First-principles data

r2SCAN gives the (111) surface of Cs$_2$SnO$_3$ (Cmcm) a surface formation energy of 0.4 J m-2.
r2SCAN predicts that Heusler Co$_2$MnSi has a formation energy of -0.5 eV atom⁻¹. In experiments on it, the formation enthalpy is -169.6 kJ/mol (powder, 298 K, high-temperature direct synthesis calorimetry).
r2SCAN+rVV10 gives NaHf$_4$S$_7$ (R3m) a bulk modulus K of 49 GPa.
r2SCAN predicts that Cu$_4$Zn$_3$Al (Im-3m) (spin-orbit: if heavy) has a r2SCAN electron-phonon resistivity at 300 K in the lowest-resistivity direction, including any SOC correction of 4.74 uOhm cm, a maximum-to-minimum directional resistivity ratio from r2SCAN with any spin-orbit coupling correction of 1.00, an electrical resistivity due to phonon scattering at 77 K in the Ziman approximation, using r2SCAN with any correction for spin-orbit interaction of 0.85 uOhm cm, a phonon-limited TCR at 300 K (r2SCAN, including any SOC correction) of 0.357 % per K, a Drude momentum relaxation time of electrons at 300 K in r2SCAN, with any spin-orbit coupling correction included of 13.9 fs and a r2SCAN plasma energy including any spin-orbit correction of 8.61 eV.
Boltzmann equation in PET-MAD, on a structure that the potential relaxed and DFT didn't predicts that AlN (F-43m) (temperature: 300, grain: 20) has a κ$_C$/(κ$_P$ + κ$_C$) at 300 K (phonon BTE, ML potential) of 0.64 %, a relative weight of the four-phonon channel in the scattering of phonons that carry heat, from MLIP-based Boltzmann transport at 300 K of 2.3 %, a MFP below which phonons contribute 50% of κ$_{lat}$ at 300 K (ML potential, BTE) of 152.3 nm, a MLIP lattice thermal conductivity in the a direction at 300 K from the phonon BTE of 291.24 W m-1 K-1, a BTE-calculated LTC along the b axis at 300 K using a machine-learning force field (MLFF) of 291.24 W m-1 K-1 and a lattice thermal conductivity along the c axis at 300 K (BTE, MLIP) of 291.24 W m-1 K-1. Experimentally, AlN (P63mc) has a thermal conductivity of 180 W/(m K) (substrate ceramic). Experimentally, AlN (phase not stated) has a thermal conductivity of 180 W/(m K) (ceramic, sintered with 8% Y2O3, yttrium aluminate second phase).
r2SCAN gives CaF2-type NiSi$_2$ a formation energy of -0.3 eV atom⁻¹. As measured, NiSi2 (Fm-3m) has a formation enthalpy of -87.7 kJ/mol, or -0.303 eV/atom.
r2SCAN predicts that ZnGaBO$_4$ (R3) has a calculated energy band gap of 3.7 eV.
r2SCAN gives PdPtGa$_2$ (P-3m1) an atomic volume of 17 Å3/atom.
r2SCAN+rVV10 gives MgTiN$_2$ (I-42d) (temperature: 300) a lattice thermal conductivity along the most conductive direction at 300 K (BTE, r2SCAN) of 68.30 W m-1 K-1, a κ$_L$ (avg., isotopically pure, 300 K, r2SCAN-BTE) of 67.98 W m-1 K-1, a four-phonon scattering rate of heat-carrying phonons normalized to their total rate at 300 K (Boltzmann equation, r2SCAN functional) of 2.5 %, a Λ$_{50}$ at 300 K (phonon BTE, r2SCAN) of 86.6 nm, a κ$_{lat}$ along the a axis at 300 K from the phonon Boltzmann equation in r2SCAN of 60.15 W m-1 K-1 and a b-axis lattice thermal conductivity at 300 K from the Boltzmann transport equation with r2SCAN of 60.15 W m-1 K-1.
G₀W₀@r2SCAN gives LiGa$_2$F$_6$ (P4$_2$/mnm) a G0W0/r2SCAN relative band narrowing at E$_F$ of 0.00 %, an occupied bandwidth from G₀W₀ on top of r²SCAN of 2.06 eV and a quasiparticle renormalization factor Z at E$_F$ from G₀W₀ on top of r²SCAN of 0.57.
HSE06 gives BaCdGaF$_7$ (C2/c) a calculated energy band gap of 6.8 eV.
r2SCAN gives the (001) surface of Mg4CdS5 (I-4m2) a surface formation energy of 0.7 J m-2.
r2SCAN+rVV10 gives In$_4$SeS$_4$ (C2/m) a net spin moment of 0.0 μB per atom.
PBEsol gives BaZn$_2$Ga$_2$ (I4/mmm) an atomic volume of 21 Å3/atom.
r2SCAN, of the electrons alone, at long wavelengths predicts that MgSi$_2$O$_5$ (P-1) has a refractive index anisotropy (Δn) of 0.017 and an index of refraction (n) of 1.514.
SCAN gives SrSc$_2$O$_4$ (Pnma) an atomic volume of 12 Å3/atom.
r2SCAN predicts that LaNbO$_4$ (P2/c) has a shear modulus G of 57 GPa and a tensile modulus of 151 GPa.
r2SCAN+rVV10 gives AgAl$_3$Sb$_2$Te$_2$ (P-4m2) a shear modulus G of 22 GPa and a tensile modulus of 58 GPa.
r2SCAN gives TaNb$_6$Al (Pm-3) a superconducting gap variation over the Fermi surface (r2SCAN) of 43 %, a r2SCAN superconducting coherence length in the clean limit of 72 nm, a clean-limit London penetration depth (r2SCAN) of 83 nm, an electron–phonon coupling constant times mean square phonon energy in r2SCAN of 208 meV², a logarithmic moment ω$_{log}$ of the Eliashberg spectral function at the r2SCAN level of 16.2 meV and a clean-limit depairing current density of 20 MA/cm².
r2SCAN predicts that LaNiO$_3$ (R-3c) has a second-largest principal plasma energy ħω_p as a fraction of the largest of 0.97, a solar absorptance of a flat surface of 69 %, a T$_{vis}$ (daylight, 200 nm thick film) of 0.00 %, a −Re(ε)/Im(ε) at a wavelength of 555 nm of 0.00, a 555 nm reflectivity of 24 % and a reflectance difference between polarizations at 555 nm of 2 points.
r2SCAN gives LuS2 (C2/m) (temperature: 300) a lattice contribution to the c-axis thermal conductivity at 300 K from Boltzmann transport theory at the r2SCAN level of 6.63 W m-1 K-1.
r2SCAN predicts that ordered Cd$_{0.5}$Zn$_{0.5}$Te (I-42d) has a clamped-ion permittivity ε$_∞$ computed with the r2SCAN functional of 7.70.
GW (G₀W₀@r2SCAN) gives Cs2Hg2ZnSnSb4 (C222) (start: r²SCAN) a calculated energy band gap of 0.8 eV.
r2SCAN predicts that the (312) surface of Na4Li(CN2)2(N3) (I4/mmm) has a surface formation energy of 0.6 J m-2.